Formula & Symmetry & System & experimental value & Functional & Result \\
\hline
B20 CoSi & P2$_1$3 & - & C11 354.3 GPa (single crystal, 6.5 K, sound velocities), C12 131.3 GPa (single crystal, 300 K), C44 115.9 GPa (single crystal, 300 K) & PBEsol & shear modulus (Hill average) 128.6 GPa; Young's modulus (Hill average) 327.7 GPa; elastic constant C11 408.4 GPa; elastic constant C12 158.9 GPa; elastic constant C44 131.2 GPa \\
Al$_2$AsSb & P-4m2 & under uniaxial strain of -3% in the [100] direction, other dimensions fixed & - & PBEsol & hole mass (harmonic mean over directions) 0.194 m_e; energy relative to the unstrained cell 8.891 meV/atom; uniaxial stress, positive in tension -3.634 GPa \\
Hf$_2$S$_3$O & P2$_1$ & (100)-plane biaxial strain: -2.4% & - & PBE & volume 18.7 Å³/atom \\
Pb2SSe & R-3m & - & PbS0.5Se0.5 (alloy, Fm-3m): band gap 0.33 eV (300 K) & r2SCAN & calculated band gap 0.68 eV \\